Calculated properties

1. CoNiCu, slab model of the (100) surface, about 12 Å thick ({0001} on the underlying hexagonal axes), with Ir for the outermost Co: PBEsol work function 5.73 eV
2. PdAu [R-3m], (11-20) surface, 7.0 Å film: EAM (force field) surface energy 1.43 J/m2
3. NbWCr<sub>2</sub>N<sub>2</sub> [P4mm]: LDA (remark: doubtful: it includes the strain energy of another functional's geometry) formation energy -0.67 eV/atom
4. CdHg<sub>2</sub>Te<sub>3</sub> [P3m1]: LDA (remark: doubtful: it includes the strain energy of another functional's geometry) formation energy -0.14 eV/atom
5. AgCu<sub>2</sub>Sn [Pmm2], Zn-on-Sn substitution (site 2 of 2), 25% Zn: PBEsol density of states within about 0.4 eV of the Fermi level 0.283 states/eV per atom
6. alpha′-CoFe, (110) surface plane, 8.0 Å film: PBE magnetic moment 2.27 μB/atom
7. anti-rutile Ti<sub>2</sub>N: PBEsol volume 12.0 Å³/atom [experiment: volume = 12.37 Å³/atom (diffraction)]
8. ordered In<sub>0.5</sub>Ga<sub>0.5</sub>Sb [P3m1], (11-20) surface plane, 4.5 Å film: PBEsol surface energy 0.38 J/m2
9. TiSnS4 [P2/m], sheet, 1 layer: r2SCAN+rVV10 cleavage energy 0.28 J/m2
10. Fe<sub>4</sub>CoNi<sub>2</sub> [R-3m]: MEAM (force field) shear modulus (Hill average) 62.26 GPa, Young's modulus (Hill average) 167.9 GPa, elastic constant C11 312.2 GPa, elastic constant C12 137.9 GPa, elastic constant C13 103.2 GPa, elastic constant C33 352.9 GPa
11. L10 NiPt [P4/mmm], (110) surface plane, 7.6 Å film: MEAM (force field) surface energy 2.18 J/m2
12. ordered In<sub>0.4</sub>Ga<sub>0.6</sub>P [Cm], (010) surface plane, 6.0 Å film: PBE surface energy 0.69 J/m2